compound	space group	system	theory	calculated bandgap energy [eV]	observed
In2Al2N3As	Cm	(010) surface, 5.3 Å film	DFT-LDA	0.50	-
InGaAlP3	P3m1	-	HSE06@PBE	1.95	-
Ti4Al2CN	P-3m1	(10-10) facet, d_slab = 10.5 Å	GGA-PBEsol	0.00	-
ThGaSi	I-4m2	(100) facet, d_slab = 4.2 Å	r2SCAN meta-GGA	0.00	-
CaZn2Si2	Imm2	(100) facet, d_slab = 4.1 Å	PBE+D3(BJ)	0.00	-
CdB2H8	P42nm	-	PBE0	5.71	-
GaAl2As2Sb	Cm	-	HSE06 hybrid DFT	1.47	-
NaCl-type LuBi	-	(001) facet, d_slab = 12.4 Å	GGA-PBE	0.00	bulk LuBi (Fm-3m): band gap 0 eV (metallic, no gap)
Li2Mg	Cmcm	(100) facet, d_slab = 4.9 Å	GGA-PBEsol	0.00	-
InGa2P3	Cmc21	(110) facet, d_slab = 11.7 Å	HSE06@PBE	2.18	-
In2Te3	R-3m	-	PBEsol+D3	0.00	In2Te3 (F-43m): band gap 1.0 eV (298 K)
MoRu	P-6m2	-	GGA-PBE	0.00	Mo0.5Ru0.5 (alloy): band gap 0 eV (a metal, no gap)